DFT results

## InGa2AlAs2P2 (Pm), 2 + 2 superlattice
HSE06@PBE results
calculated energy gap: 1.33 eV

## PdPtAu2 (P-6m2), superlattice period 4 + 4
PBEsol results
formation energy per atom: 0.01 eV/atom

## 2H-WSe2
PET-OMat-S+D3(BJ) (machine-learned potential) results
G_VRH: 36.82 GPa
Hill Young's modulus EH: 90.75 GPa
elastic stiffness constant C11: 189.6 GPa
elastic stiffness constant C12: 42.73 GPa
elastic stiffness constant C13: 17.70 GPa
elastic stiffness constant C33: 59.38 GPa
expt.: WSe2 (2H, P63/mmc): C33 52.1 GPa (few layers, 300 K, Raman spectroscopy with linear chain analysis); WSe2 (P63/mmc): Young's modulus 258.6 GPa (monolayer)

## NbWRe2P4 (Pmm2), superlattice period 2 + 2
revPBE results
calculated energy gap: 0.00 eV

## Cd2AsI, 2D slab, bilayer, 0° twist, I at the hollow site
LDA results
remark: doubtful
electron work function: 4.55 eV

## Ni6FePt (Fm-3m), superlattice period 1 + 1
SCAN results
net spin moment: 1.02 μ_B/atom

## WTe2, 2D slab
TPSS results
calculated energy gap: 1.12 eV

## Al3PSbAs (Pmm2), superlattice period 2 + 2
PBEsol results
CBM effective mass: 0.34 m₀

## La3Pb (Pm-3m)
PBEsol results
formation energy per atom: -0.43 eV/atom

## Y2CF (R-3m)
PET-MAD-S 1.6 (machine-learned potential) results
G_VRH: 62.73 GPa
Hill Young's modulus EH: 144.8 GPa
elastic stiffness constant C11: 180.2 GPa
elastic stiffness constant C12: 29.31 GPa
elastic stiffness constant C13: 22.23 GPa
elastic stiffness constant C33: 129.4 GPa

## WMo2 (Fmmm)
PBE results
calculated energy gap: 0.00 eV

## Li2CuSb (F-43m)
PBE results
mean atomic volume: 16.0 Å^3/atom